Simulation summary

[DFT (PBEsol)] delafossite CuLaO2 (R-3m): crystal density = 5.50 g cm⁻³
[DFT (r2SCAN)] tetragonal InPd6Po2 (I4mm): ΔEf = -0.36 eV per atom
[r2SCAN+rVV10] cubic RuSc2Li (111) surface (Fm-3m), another cut of the same face: E_surf = 1.42 J/m²
[DFT (r2SCAN)] LaCuAs2 (P4/nmm): calculated energy band gap = 0.00 eV
[DFT (PBEsol)] Ga3InSb4 on AlGa2InSb4 (ε = +0%) with cation-first stacking: strain magnitude in the barrier = 0.185 %
[DFT (r2SCAN)] KBaSrIr (P3m1): average volume per atom = 48.1 Å³/atom
[DFT (r2SCAN)] orthorhombic SnYGe (041) surface (Cmcm): workfunction = 4.30 eV
[DFT (r2SCAN)] orthorhombic SnInPt2La2Ge2 (Pmmn): average volume per atom = 23.0 Å³/atom
[DFT (PBE)] monoclinic calcium diantimonide (P2_1/m): ΔEf = -0.62 eV per atom
[DFT (r2SCAN)] SiC: 4H-SiC with 2 C and 1 O added, and 1 Si removed, structure 9005e8: energy difference ΔE with respect to the starting configuration = -5.52 eV
[DFT (r2SCAN)] ScPtIn (P-62m): ΔEf = -1.03 eV per atom
[DFT (r2SCAN)] tetragonal Ni4YCsAs4 (P4/nmm): crystal density = 6.41 g cm⁻³, atomization energy per atom = 4.12 eV per atom, total density of states (TDOS) at EF = 0.47 per eV per atom
[vdW-DF3-opt2] rhombohedral germanium(II) telluride: ΔEf = -0.11 eV per atom; vs expt.: formation enthalpy -49.5 kJ/mol (powder, 298 K)
[DFT (r2SCAN)] hexagonal Y2LiCsO4 (P6_3/mmc): average volume per atom = 16.8 Å³/atom
[hybrid DFT (HSE06)] defect chalcopyrite zinc selenogallate (I-4): calculated energy band gap = 2.57 eV; vs expt.: band gap 2.2 eV (defect chalcopyrite, 298 K, approximate)
[HSE (32% exact exchange)] Si in Al34Ga10B4N48 at +1% strain: mixing energy with respect to the strain-free binaries = 154 meV per cation
[r2SCAN+rVV10] K2CoIrS4 (P2/m): crystal density = 4.95 g cm⁻³, atomization energy per atom = 4.18 eV per atom
[RPBE] rhombohedral Ru5V2TiGe2 (0001) surface (R-3m): ΔE_ads of undissociated N2 at the RPBE level = -0.60 eV
[PBEsol] Ru: the Ru(0001) surface with 1 N, 1 O, 1 Ru and 1 H added, structure 559aeb: energy difference ΔE with respect to the starting configuration = 1.16 eV
[r2SCAN+rVV10] monoclinic CdBa2O2Br2 (C2/m): magnetization M = 0.00 μB per atom
[hybrid DFT (HSE06)] rhombohedral NiZnF6 (R-3): calculated energy band gap = 3.72 eV
[RPBE] Ir3Ag on Ir(111): d-band centroid = -1.97 eV, lowest second-layer exchange energy = 1.35 eV
[r2SCAN+rVV10] trigonal MgLiCl3 (P3m1): average volume per atom = 21.4 Å³/atom
[DFT (r2SCAN)] AcTlSi (Imma): average volume per atom = 28.2 Å³/atom